Calculated properties

Q: What does PBEsol give for Ag3Ni in Pmmm (remark: without LO-TO splitting)?
A: The top optical phonon is 211 cm-1.

Q: What does r2SCAN+rVV10 give for GeSb2STe3 in R3m?
A: The lowest optical phonon at the zone centre (negative if imaginary) is 31.77 cm⁻¹.

Q: What does r2SCANh give for Ni2In-type SrF2 in P63/mmc?
A: The computed band gap is 8.04 eV.

Q: What does r2SCAN+SOC give for Al8P4As3Sb in P3m1?
A: The volume is 22.4 Å³/atom.

Q: What does PBEsol give for Sn3Pb3Se2Te4 in C2/m (under biaxial strain of +1.5% in the (010) plane)?
A: The volume is 31.2 Å³/atom.

Experiment gives Pd3Fe (Pm-3m) an ordered moment of 3 μB (for Fe, a preliminary value, reduced to 0 K, by neutron diffraction, on an ordered as-cast sample).
Q: What does LDA give for L12 Pd3Fe (under biaxial strain of +4.5% in the (110) plane)?
A: The density of states within about 0.2 eV of the Fermi level is 1.128 states/eV per atom, the mean Fermi velocity is 2.620 10⁵ m/s, the spin polarisation near the Fermi level is -54.15 %, the largest spin moment on one atom is 3.167 μB, the energy relative to the unstrained cell is 58.53 meV/atom and the mean in-plane stress, positive in tension is 14.65 GPa.

Q: What does LDA give for PtNiCr2N in P4/mmm?
A: The density of states within about 0.4 eV of the Fermi level is 1.190 states/eV per atom, the spin polarisation near the Fermi level is 30.24 % and the largest spin moment on one atom is 1.768 μB.

Q: What does SevenNet-l3i5 (machine-learned potential) give for CuRu2Hf3 in P4/mmm?
A: The lowest optical phonon at the zone centre (negative if imaginary) is 40.52 cm⁻¹.